First-principles data

According to PET-OMat-S (machine-learned potential), cubic Hg₃BeS₄ (P-43m) has a volume of 23.1 Å³ per atom.
At the DFT (PBEsol) level, Cr7Ni (Im-3m) (remark: doubtful) shows a volume of 11.2 Å³ per atom.
According to WC, triclinic VFeSb₂O₈F₂ (P-1) has a volume of 12.8 Å³ per atom.
At the PET-MAD-S 1.6+D3(BJ) (machine-learned potential) level, monoclinic SnAg₂MgTe₄ (C2) shows a volume of 33.0 Å³ per atom.
At the r²SCAN+D3(BJ) level, trigonal GaIn₇Te₃Se₅ (P3m1) (+1.5% (0001) biaxial strain) shows a volume of 31.9 Å³ per atom.
At the rev-vdW-DF2 level, MgSe (P63/mmc) shows a volume of 24.7 Å³ per atom.
According to r²SCAN+D4, rhombohedral AlLuH₆ (R-3m) (at 6 GPa) has a volume of 7.4 Å³ per atom.
According to vdW-DF3-opt1, Sc4CoRu3C8 (I-42m) (at 6 GPa) has a volume of 10.8 Å³ per atom.
At the DFT (r2SCAN) level, monoclinic Ni₈Co₄Fe (C2/m) (at 8 GPa) shows a volume of 10.3 Å³ per atom.
According to hybrid DFT (HSE06), orthorhombic VTaTi₂Ge₂ (Immm) has a volume of 15.8 Å³ per atom.
At the DFT (PBEsol) level, MgBi2O6 (P42/mnm) (+2% biaxial strain in the (001) plane) shows a volume of 13.2 Å³ per atom.
At the DFT (PBEsol) level, monoclinic IrHf₂Si₂ (C2/m) shows a volume of 16.3 Å³ per atom.
According to PET-OMat-S (machine-learned potential), La3Fe2Co6Ni (R-3m) has a volume of 15.6 Å³ per atom.
According to DFT (PBEsol), hexagonal Ag₂Ta (P6₄22) has a volume of 17.0 Å³ per atom.
According to DFT (LDA), FeCoAs (P-62m) has a volume of 11.5 Å³ per atom.
At the DFT (r2SCAN) level, monoclinic Re₂Ta₂S₆TeSe (Cm) shows a volume of 21.4 Å³ per atom.
Experiment gives BeNa2F4 (P21/c) a volume of 12.51 Å³/atom (diffraction). At the SevenNet-0 (machine-learned potential) level, BeNa2F4 (I-42m) shows a volume of 13.4 Å³ per atom.
At the DFT (PBEsol) level, tetragonal CrCa₂O₄ (I4/mmm) (↑↓↑↓ spin stacking of (001) planes) shows a volume of 11.4 Å³ per atom.
According to CAM-B3LYP, monoclinic AlScIn₂O₆ (C2/m) has a volume of 11.0 Å³ per atom.
According to DFT (PBEsol), rhombohedral Sn₄ZnSe₅ (R-3m) has a volume of 24.7 Å³ per atom.
According to DFT (LDA), cubic Mn3Ga (Fm-3m) (at 6 GPa) has a volume of 10.8 Å³ per atom.
At the rev-vdW-DF2 level, monoclinic GaIn₃TeSe₂S (Cm) (Cm ordering, 50% unlike pairs) shows a volume of 29.4 Å³ per atom.
When unstrained Cu2ZnSnS4 (I-4) is measured, the volume is 20.02 Å³/atom (293 K, diffraction). At the DFT (r2SCAN) level, wurtzstannite copper zinc tin sulfide (+1.2% (010) biaxial strain) shows a volume of 20.1 Å³ per atom.
At the PET-OMat-S+D3(BJ) (machine-learned potential) level, tetragonal KRbBrI (P4/mmm) shows a volume of 42.4 Å³ per atom.